DFT results

At the GGA-PBE level, 3R-CuAlO2 (+1.2% biaxial strain in the (0001) plane) shows a lowest zone-center optical phonon frequency (negative if imaginary) of 150.9 1/cm, a mean clamped-ion dielectric constant of 5.438, a zero-frequency electronic refractive index (directional average) of 2.332 and a ne − no of -0.299. Experimentally, unstrained CuAlO2 (R-3m) has an electronic permittivity of 5.1 (single crystal, in the basal plane, fit to refractive-index dispersion from interference fringes). According to SevenNet-0 (machine-learned potential), InAlO3 (space group I4/mcm) (on the lattice of YAlO3) has a lowest zone-center optical phonon frequency (negative if imaginary) of -278.5 1/cm. At the GGA-PBE level, Co2PdNi (space group Pmmm) shows a lowest zone-center optical phonon frequency (negative if imaginary) of 118.8 1/cm. According to PET-OMat-S (machine-learned potential), W2AlN (space group P63/mmc) has a lowest zone-center optical phonon frequency (negative if imaginary) of 42.45 1/cm. At the r²SCAN level, ordered In0.5Ga0.5P (space group P3m1) (-2.4% biaxial strain in the (0001) plane) shows a lowest zone-center optical phonon frequency (negative if imaginary) of 63.17 1/cm. According to GGA-PBE, half-Heusler MgNiBi (space group F-43m) (at 2 GPa) has a lowest zone-center optical phonon frequency (negative if imaginary) of 155.8 1/cm. According to GGA-PBE, Sc2InAlN4 (space group C2/m) (+0.8% uniaxial strain along [100]) has a lowest zone-center optical phonon frequency (negative if imaginary) of 138.5 1/cm. According to GGA-PBEsol, B4Sb3P (space group P-43m) has a lowest zone-center optical phonon frequency (negative if imaginary) of 130.0 1/cm. According to MACE-MPA-0 (machine-learned potential), Fe2CoNi (space group Cmmm) has a lowest zone-center optical phonon frequency (negative if imaginary) of 107.4 1/cm. At the PET-MAD-S 1.6 (machine-learned potential) level, PdPtSbNa (space group P3m1) shows a lowest zone-center optical phonon frequency (negative if imaginary) of 95.13 1/cm. At the MACE-MPA-0+D3(BJ) (machine-learned potential) level, InGaPSb (space group P3m1) (+2.4% biaxial strain in the (0001) plane, other dimensions held) shows a lowest zone-center optical phonon frequency (negative if imaginary) of 50.87 1/cm. According to PBE+D3(BJ), ordered WS1.5Te0.5 (space group Pmc21) (-2.4% uniaxial strain along [100]) has a lowest zone-center optical phonon frequency (negative if imaginary) of 28.00 1/cm, a mean clamped-ion dielectric constant of 13.05 and a zero-frequency electronic refractive index (directional average) of 3.613. According to GFN1-xTB (tight binding), CV2 (space group P-3m1) (+1.5% biaxial strain in the (0001) plane) has a lowest zone-center optical phonon frequency (negative if imaginary) of 146.1 1/cm. At the PET-MAD-S 1.6 (machine-learned potential) level, YAlInN3 (space group P3m1) shows a lowest zone-center optical phonon frequency (negative if imaginary) of 116.6 1/cm. At the PET-MAD-S 1.6 (machine-learned potential) level, MgAg2 (space group Immm) (-1.5% uniaxial strain along [001]) shows a lowest zone-center optical phonon frequency (negative if imaginary) of 104.7 1/cm. According to PET-MAD-S 1.6 (machine-learned potential), Ta4InTe4Se4 (space group F-43m) has a lowest zone-center optical phonon frequency (negative if imaginary) of 41.18 1/cm. At the GGA-PBEsol level, ScInAl2N4 (space group I-4) (-1.2% uniaxial strain along [001]) shows a lowest zone-center optical phonon frequency (negative if imaginary) of 187.6 1/cm, a mean clamped-ion dielectric constant of 6.023, a zero-frequency electronic refractive index (directional average) of 2.454 and a ne − no of -0.053. According to r²SCAN, ordered Si0.5Ge0.25Sn0.25 (space group P3m1) (+3% biaxial strain in the (0001) plane, other dimensions held) has a lowest zone-center optical phonon frequency (negative if imaginary) of 64.36 1/cm. According to GGA-PBEsol, ZnSiCS (space group P3m1) has a lowest zone-center optical phonon frequency (negative if imaginary) of 119.4 1/cm, a mean clamped-ion dielectric constant of 7.817, a zero-frequency electronic refractive index (directional average) of 2.796 and a ne − no of 0.268. At the PET-MAD-S 1.6 (machine-learned potential) level, HfSiSe (space group P4/nmm) shows a lowest zone-center optical phonon frequency (negative if imaginary) of 89.81 1/cm. At the GGA-PBE level, zinc-blende GaAs (space group F-43m) (+3% uniaxial strain along [110], other dimensions held) shows a lowest zone-center optical phonon frequency (negative if imaginary) of 241.3 1/cm. According to r²SCAN, vacancy-ordered double perovskite Cs2SnBr6 has a lowest zone-center optical phonon frequency (negative if imaginary) of 33.50 1/cm. According to GGA-PBEsol, a 2D form of Bi2Se3 has a lowest zone-center optical phonon frequency (negative if imaginary) of 41.41 1/cm. At the GGA-PBEsol level, rock-salt AgCl (+1.5% uniaxial strain along [110], other dimensions held) shows a lowest zone-center optical phonon frequency (negative if imaginary) of 104.7 1/cm, a mean clamped-ion dielectric constant of 5.417 and a zero-frequency electronic refractive index (directional average) of 2.327. In the lab, unstrained AgCl (Fm-3m) shows an electronic permittivity of 3.97 (low temperature). In the lab, unstrained AgCl (halite structure, Fm-3m) shows a refractive index of 2.06 (at 589 nm). At the RPBE level, a 2D form of NbSe2 (+2.4% biaxial strain in its plane) shows a lowest zone-center optical phonon frequency (negative if imaginary) of 113.8 1/cm. At the PET-OMAD-S (machine-learned potential) level, Ca2Mg3Si (space group R-3m) shows a lowest zone-center optical phonon frequency (negative if imaginary) of 101.9 1/cm. According to r²SCAN, In2GaAl2P5 (space group R3m) has a lowest zone-center optical phonon frequency (negative if imaginary) of 45.05 1/cm, a mean clamped-ion dielectric constant of 8.584 and a zero-frequency electronic refractive index (directional average) of 2.930. At the GGA-PBEsol level, ordered BaTe0.75Se0.25 (space group Pm-3m) shows a lowest zone-center optical phonon frequency (negative if imaginary) of 41.15 1/cm, a mean clamped-ion dielectric constant of 6.141, a zero-frequency electronic refractive index (directional average) of 2.478 and a ne − no of 0.000. According to MACE-MPA-0 (machine-learned potential), TiNb4VN6 (space group P3m1) has a lowest zone-center optical phonon frequency (negative if imaginary) of 30.26 1/cm. According to SevenNet-l3i5 (machine-learned potential), SrPbZr2O6 (space group Pmm2) has a lowest zone-center optical phonon frequency (negative if imaginary) of 58.35 1/cm. According to r2SCAN+rVV10, TiSnS4 (space group P-3m1) has a lowest zone-center optical phonon frequency (negative if imaginary) of 29.05 1/cm. At the r²SCAN level, trigonal Te (space group P3121) (-2% biaxial strain in the (0001) plane) shows a lowest zone-center optical phonon frequency (negative if imaginary) of 83.95 1/cm.